Calculations on BaGa4Al3 (P4/mmm) with PET-OMat-S (machine-learned potential) yield a softest optical mode frequency at q = 0 (negative if unstable) of 46.39 1/cm.
With TASK, we obtain for Ag<sub>2</sub>CaSrP<sub>2</sub> (P-3m1) a calculated electronic band gap of 1.0 eV.
With rVV10, we obtain for MoSnSe<sub>4</sub> (Cm) a softest optical mode frequency at q = 0 (negative if unstable) of 48.61 1/cm.
With PET-MAD-S 1.6 (machine-learned potential), we obtain for Ga<sub>2</sub>ZnRu<sub>2</sub>Mg (P-3m1) a formation energy from the elements of -0.2 eV atom⁻¹.
With HSE06+D3(BJ), we obtain for BiZnI (Cmcm) (remark: without LO-TO splitting) a highest-frequency Γ mode without LO–TO splitting of 203 1/cm.
With PET-OMat-S (machine-learned potential), we obtain for In<sub>2</sub>PdLaSi (Imm2) a bulk modulus of 73 GPa.
Calculations on ZrHf<sub>3</sub> (P-6m2) with PBEsol yield a softest optical mode frequency at q = 0 (negative if unstable) of 50.30 1/cm, a basal-plane resistivity due to electron-phonon scattering at 300 K of 37.09 μΩ-cm, a phonon contribution to the c-axis resistivity at 300 K of 45.13 μΩ-cm, an electron-phonon mass enhancement parameter λ of 0.452 and an electron mean free path λ (300 K) of 4.378 nm.
Calculations on NdCsSe<sub>2</sub> (R-3m) with PBEsol yield a cell volume per atom of 33 Å³/atom.
Calculations on Mg2Zn3CdO6 (P1) with r2SCAN yield an electron band mass of 0.25 m0.
With TM, we obtain for zinc-blende aluminum nitride (-3% uniaxial strain along [110], other dimensions held) an E(ε) − E(0) of 12.91 meV/atom and a uniaxial stress σ (positive in tension) of -13.34 GPa.
Calculations on Ga<sub>4</sub>GeSb<sub>2</sub>Te (I-42m) with PET-MAD-S 1.6 (machine-learned potential) yield a Voigt–Reuss–Hill shear modulus of 29.23 GPa, a Young's modulus E in the Hill approximation of 73.41 GPa, a stiffness matrix element C11 of 75.66 GPa, a stiffness matrix element C12 of 36.69 GPa, a stiffness matrix element C13 of 36.87 GPa and a stiffness matrix element C33 of 78.36 GPa.
With GFN1-xTB (tight binding), we obtain for Al<sub>2</sub>In<sub>3</sub>As<sub>5</sub> (R3m) (+4.5% uniaxial strain along [0001]) an E(ε) − E(0) of 8.830 meV/atom and a uniaxial stress σ (positive in tension) of 2.770 GPa.
Calculations on molybdenum (Mo) (-3% uniaxial strain along [001]) with EAM (force field) yield an E(ε) − E(0) of 16.32 meV/atom and a uniaxial stress σ (positive in tension) of -10.91 GPa.
Calculations on AlCuPdRh (F-43m) (+2% biaxial strain in the (111) plane) with r2SCAN yield a cell volume per atom of 14 Å³/atom.
With PBEsol, we obtain for SnZn<sub>4</sub>SiO<sub>8</sub> (F-43m) a softest optical mode frequency at q = 0 (negative if unstable) of 78.58 1/cm, a mean high-frequency relative permittivity of 4.622, an average κ<sub>L</sub> at 300 K of 3.805 W/m-K, a mean κ<sub>lat</sub> of the monoisotopic crystal at T = 300 K of 3.836 W/m-K, a long-wavelength index of refraction (isotropic average) of 2.150 and a refractive index difference n<sub>e</sub> − n<sub>o</sub> of 0.000.
With r2SCAN, we obtain for La<sub>4</sub>S<sub>2</sub>TeSeH<sub>4</sub> (C2/m) (+1.6% biaxial strain in the (001) plane) a softest optical mode frequency at q = 0 (negative if unstable) of 79.69 1/cm, a mean high-frequency relative permittivity of 7.241 and a long-wavelength index of refraction (isotropic average) of 2.691.
With r2SCAN+SOC, we obtain for Al<sub>4</sub>HgCu (P4/mmm) a DOS within ~0.4 eV of E<sub>F</sub> of 0.258 states/eV per atom.
Calculations on Sc<sub>4</sub>ZnP<sub>4</sub>S (R3m) with r2SCAN yield an electron band mass of 4.19 m0.
Calculations on cubic perovskite strontium metasilicate with PBEsol yield a cell volume per atom of 10 Å³/atom. As measured, SrSiO3 (C2/c) has a volume of 14.92 Å³/atom (293 K, diffraction).
With rev-vdW-DF2, we obtain for RhKSe<sub>2</sub> (R3m) (+1.5% biaxial strain in the (0001) plane) (remark: without LO-TO splitting) a highest-frequency Γ mode without LO–TO splitting of 220 1/cm.
Calculations on Cd<sub>4</sub>SO<sub>3</sub> (P-43m) with HSE06 yield a calculated electronic band gap of 0.9 eV.
With PBEsol, we obtain for Pt<sub>2</sub>BaAs (I-42d) a softest optical mode frequency at q = 0 (negative if unstable) of 11.92 1/cm.
Calculations on Al4AsP3 (P3m1) with PBEsol yield a formation energy from the elements of -0.5 eV atom⁻¹.
Calculations on In3Al3P2As4 (P3m1) with PBEsol yield a formation energy from the elements of -0.3 eV atom⁻¹.
Calculations on Bi<sub>2</sub>CaO<sub>6</sub> (P-31m) (+1% biaxial strain in the (0001) plane) with r2SCAN yield a softest optical mode frequency at q = 0 (negative if unstable) of 74.91 1/cm.
Calculations on ZnIrNbMg (F-43m) with r2SCAN (remark: without LO-TO splitting) yield a highest-frequency Γ mode without LO–TO splitting of 307 1/cm.
With PET-OMAD-S (machine-learned potential), we obtain for dipotassium disulfide (KS) (P6<sub>3</sub>/mmc) a cell volume per atom of 29 Å³/atom.
With PBEsol, we obtain for InGa5P3Sb3 (P3m1) (remark: without LO-TO splitting) a highest-frequency Γ mode without LO–TO splitting of 348 1/cm.
With PET-OMAD-S (machine-learned potential), we obtain for AlInZnSe<sub>3</sub>S (P1) a speed of sound (shear waves, polycrystal) of 2.147 km s⁻¹ and a Θ<sub>D</sub> (elastic) of 244.8 K.
With r2SCAN, we obtain for Nb<sub>8</sub>AsP<sub>7</sub> (Cmm2) a cell volume per atom of 16 Å³/atom.
With r2SCAN, we obtain for CaAuCuGe2 (I-4m2) a cell volume per atom of 19 Å³/atom.
With r2SCAN+rVV10, we obtain for Bi<sub>3</sub>GaZr<sub>2</sub> (P-4m2) a formation energy from the elements of -0.4 eV atom⁻¹.